## NiAs2O4 (P42/mbc), neutral O vacancy (next to 2 As and 1 Ni), 28-atom cell
GGA-PBEsol results
remark: doubtful: the moment doesn't fit the electron count, so bands are partly filled on this k-mesh
net spin moment of the cell: 7.888 μB
largest spin moment on one atom: 1.563 μB

## MnZnTe2 (R3m), neutral Te-on-Mn antisite, 28-atom cell
HSEsol results
remark: not the ground state; doubtful: the step to a band edge, which was taken from another method's bands, may not hold here
computed widest gap near the Fermi level: 0.834 eV
computed gap between filled and empty levels: 0.186 eV
experimental value: undoped MnZnTe2 (alloy, F-43m): optical gap 2.0 eV (UV-vis-NIR absorption edge)

## CuSn3O4 (P4mm)
rev-vdW-DF2 results
lattice constant a: 3.844 Å
lattice constant c: 9.072 Å

## InGa2Sb3 (I-4m2), (1 0 0) face, 4.4 Å thick
r²SCAN results
surface energy: 0.42 J/m2

## Mg3Zn3TeSe5 (P31m)
GGA-PBEsol results
hole mass (harmonic mean over directions): 0.313 m_e
shear modulus (Hill average): 18.13 GPa
Young's modulus (Hill average): 48.81 GPa
highest zone-centre vibration of the computed cell: 294.9 cm⁻¹
energy of mixing from MgZnTe2 and MgZnSe2 in the P3m1 structure: -11.51 meV/atom
Poisson's ratio (Hill average): 0.346

## PdNiSi2 (Pmc21), (0 1 0) face, 5.8 Å thick
GGA-PBEsol results
mean distance to the nearest neighbour: 2.326 Å
distance between the film's outermost nuclei: 4.700 Å
shortest distance between two atoms: 2.292 Å

## Ni2B (I4/mcm), (1 0 1) face, 8.0 Å thick
GGA-PBE results
work function: 4.89 eV

## Cu (Fm-3m), Ag substituting for Cu, 1 in 27
GGA-PBE results
substitution energy: 0.45 eV

## chalcopyrite MgSiAs2 (I-42d), (110) surface, 6.3 Å film
r²SCAN results
remark: doubtful: it includes the strain energy of another functional's geometry
surface energy: 0.76 J/m2

## In4GaAs2Sb3 (R3m), (11-20) surface, 4.4 Å film
r²SCAN results
electron affinity: 3.66 eV

## GeSb2SeTe3 (R3m)
rev-vdW-DF2 results
remark: doubtful: the gap is so narrow that the bands may be inverted
mean electron mass: 0.14 m_e

## Sc2AlGaN4 (Cm)
GGA-PBE results
mean electronic relative permittivity: 8.751
long-wavelength refractive index (mean over directions): 2.958